DFT results

formula; space group; system; theory; remark; result; expt.
rock-salt lithium chloride; Fm-3m, no. 225; -; DFT-PBE; -; CBM effective mass 0.47 mₑ; -
YMnAl; P4/nmm; on the lattice of YMnSi; DFT (LDA); -; "density of states within about 0.2 eV of the Fermi energy 0.985 states/eV per atom; spin polarisation of the electronic states near the Fermi level -38.58 %; maximum atom-resolved spin moment 2.584 μ_B"; -
ordered Nb0.25Ta0.75; P4/mmm, no. 123; -; DFT-PBEsol; -; computed E_gap 0.00 eV; -
Sc3Y2N5; C2/m, no. 12; -1.6% axial strain in the [100] direction; DFT-PBEsol; -; "E_strained − E_unstrained 3.535 meV atom⁻¹; axial stress under uniaxial loading (tensile positive) -5.493 GPa"; -
Al; Fm-3m; started as fcc; r2SCAN+rVV10; -; "density of states within about 0.2 eV of the Fermi energy 0.364 states/eV per atom; average electron speed at the Fermi level 14.93 10⁵ m/s; Voigt–Reuss–Hill shear modulus 42.09 GPa; Hill-averaged Young's modulus 109.9 GPa; C11 142.7 GPa; C12 69.83 GPa"; shear modulus = 26.2 GPa (high purity, annealed), Young's modulus = 70 GPa (fcc), C11 = 106.8 GPa (fcc, single crystal), C12 = 61.3 GPa (cubic, single crystal, 298 K)
Mo2SSe2Te; P3m1, no. 156; +0.5% (0001) biaxial strain; DFT (LDA); -; "E_strained − E_unstrained 0.713 meV atom⁻¹; average in-plane normal stress (+ tensile, − compressive) 1.128 GPa"; -
ordered Cd0.8Zn0.2Te; Cm, no. 8; -; Stillinger-Weber (force field); -; bulk elastic modulus 45 GPa; -
demicheleite-(Cl) (bismuth sulfide chloride); -; -1% (001) biaxial strain; SevenNet-0+D3(BJ) (machine-learned potential); -; "E_strained − E_unstrained 0.437 meV atom⁻¹; average in-plane normal stress (+ tensile, − compressive) -0.275 GPa"; -
ordered VSe1.5Te0.5; -; nanosheet, isotropic in-plane strain of -2.4%; hybrid DFT (HSE06); doubtful: the run may have ended in a false, metastable or unconverged electronic or spin state; computed E_gap 0.00 eV; -
ordered MoSe0.5Te1.5; P3m1, no. 156; -; DFT (LDA); -; cell volume per atom 23.0 Å³/atom; -
Zr2GeSiO8; I-4, no. 82; -; DFT-PBEsol; -; cell volume per atom 10.1 Å³/atom; -
GaAl2InSe6; -; nanosheet; optB88-vdW; -; computed E_gap 0.50 eV; -
Ti7Cu3Al4; P4mm; -1% biaxial strain in the (001) plane; EAM (force field); -; "E_strained − E_unstrained 0.559 meV atom⁻¹; average in-plane normal stress (+ tensile, − compressive) -0.577 GPa"; -
Mo6PtAl; Pm-3; +2% uniaxial strain along [001]; DFT-PBEsol; doubtful; density of states within about 0.2 eV of the Fermi energy 0.615 states/eV per atom; -
Ga5InN6; P3m1, no. 156; -1.5% (0001) biaxial strain; DFT-PBEsol; -; "mh* (harmonic average over directions) 0.529 mₑ; E_strained − E_unstrained 6.646 meV atom⁻¹; average in-plane normal stress (+ tensile, − compressive) -5.936 GPa"; -
rock-salt lead(II) selenide; Fm-3m, no. 225; -2% axial strain in the [111] direction; GFN1-xTB (tight binding); -; "E_strained − E_unstrained 1.578 meV atom⁻¹; axial stress under uniaxial loading (tensile positive) -0.927 GPa"; -
Ta4FeTe4Se4; F-43m; -; DFT-PBE; not the ground state; heat of formation -0.48 eV/atom; -
CdPbSe2; Cm, no. 8; -; HSE06@PBE; -; computed minimum direct band gap 1.793 eV; -
Pd9Mn2Sm; R-3m, no. 166; -; DFT-PBE; -; heat of formation -0.24 eV/atom; -
Hg6S5Se; P-4m2; -; PBE+D3(BJ); doubtful; "C44 19.57 GPa; Hill-averaged Poisson ratio 0.397; speed of sound (longitudinal, polycrystalline) 3.086 km s⁻¹; S-wave velocity of the polycrystalline material 1.274 km s⁻¹; Debye temperature from elastic constants 143.6 K"; -
cubic silver orthophosphate; -; -; DFT-PBE; -; "lattice parameter a 6.099 Å; crystallographic density Dx 6.127 g/cm^3; average nearest-neighbor distance ⟨dNN⟩ 1.883 Å"; a = 6.004 Å (diffraction structure determination), density = 6.37 g/cm³
Sc2O2Se; I4/mmm; -; rev-vdW-DF2; -; CBM effective mass 3.24 mₑ; -
SnGaMn6; P-6m2, no. 187; -; PET-OMat-S (machine-learned potential); not the ground state; cell volume per atom 13.2 Å³/atom; -
Li2NiH4; I4/mmm; -; hybrid DFT (HSE06); -; computed minimum direct band gap 2.425 eV; -
MoWS2Te2; -; nanosheet, isotropic in-plane strain of +3%; vdW-DF-cx; -; CBM effective mass 0.39 mₑ; -
PtHfSe4; C2/m, no. 12; -; rev-vdW-DF2; -; cell volume per atom 23.5 Å³/atom; -
SbInS2Te; Imm2, no. 44; -; DFT-PBEsol; -; computed minimum direct band gap 0.159 eV; -
zinc-blende Si0.5Ge0.5; -; -; optB86b-vdW; -; cell volume per atom 21.9 Å³/atom; -
InGa5Te6; -; sheet, -2.4% biaxial strain in its plane; DFT (LDA); -; CBM effective mass 0.41 mₑ; -
NbAg2NaTe4; I-42m, no. 121; -; DFT-PBE; doubtful: the gap is so narrow that the bands may be crossed or inverted; computed E_gap 0.10 eV; -
ordered In0.5Ga0.5N; P-4m2, no. 115; -; vdW-DF2; -; lowest zone-centre optic mode frequency (negative when imaginary) 133.5 cm-1; -
Al4Ni15Ti; P4/mmm, no. 123; +0.75% (110) biaxial strain; PET-OMat-S (machine-learned potential); -; "E_strained − E_unstrained 1.390 meV atom⁻¹; average in-plane normal stress (+ tensile, − compressive) 2.611 GPa"; -